Simulation summary

When YNiCo (space group Imma) is calculated with DFT (PBEsol), the mean density of states in a window of roughly ±0.4 eV centred on EF is 0.969 states/eV per atom, the near-EF spin polarization is -33.65 % and the maximum local spin moment is 0.879 μB.
When 2H-tungsten(IV) selenide is calculated with GFN1-xTB (tight binding), the hole conductivity effective mass (directional harmonic mean) is 0.771 m_e. Experiment gives WSe2 (2H (Bernal-stacked) bilayer, P63/mmc) a hole mass of 0.38 m_e (few layers, 2 layers, scanning SET compressibility).
When Cs2CdPbBr6 (space group P4/mmm) (SL with (m, n) = (2, 2)) is calculated with PBEsol+D3 (remark: doubtful: the gap is so narrow that the bands may be crossed or inverted), the calculated band-gap energy is 0.08 eV.
We ran DFT (PBEsol) on Ag3Au3InSn (space group P-6m2) (SL with (m, n) = (3, 3)) and found that its calculated band-gap energy is 0.00 eV.
We ran HSE06 hybrid DFT on cubic barium dichloride and found that its calculated band-gap energy is 6.74 eV.
We ran PET-MAD-S 1.6 (machine-learned potential) on In4P2SbAs (space group Pmm2) (2 + 2 superlattice) and found that its atomic volume is 28.5 Å³ per atom.
When MgCdO2 (space group P-4m2) is calculated with PBE+D3 (remark: doubtful: it includes the strain energy of another functional's geometry), the formation energy per atom is -1.76 eV per atom.
We ran PBE+D3(BJ) on a freestanding sheet of niobium(IV) sulfide (bilayer, one layer rotated by 180°, S directly above Nb) and found that its workfunction is 6.08 eV.
We ran r2SCAN meta-GGA on BaAuBi (space group P63/mmc) and found that its elastic stiffness constant C44 is 20.87 GPa, its ν_VRH is 0.267, its isotropic aggregate VP is 2.894 km s⁻¹, its isotropic aggregate VS is 1.631 km s⁻¹ and its Debye temperature ΘD from the average sound velocity is 168.3 K.
We ran DFT (PBEsol) on AlYO3 (space group R-3c) and found that its calculated density is 5.405 g/cm³, its average distance from each atom to its closest neighbor is 1.957 Å, its a is 5.261 Å, its unit-cell parameter c is 12.61 Å and its avg. distance from Y to its 12 NNs is 2.627 Å. In the lab, AlYO3 (orthorhombic perovskite, Pnma) shows a density of 5.35 g/cm³.
When Ru4CuNi (space group P-3m1) (SL with (m, n) = (1, 1)) is calculated with DFT (PBEsol), the formation energy per atom is 0.18 eV per atom.
We ran DFT (PBEsol) on Cr (space group Im-3m) and found that its a is 2.812 Å, its calculated density is 7.765 g/cm³, its average distance from each atom to its closest neighbor is 2.435 Å and its avg. distance from Cr to its 8 NNs is 2.435 Å. Experimentally, it has a = 2.885 Å (α, cI2, 298 K) and a density of 7200 kg/m³, or 7.2 g/cm³ (at STP).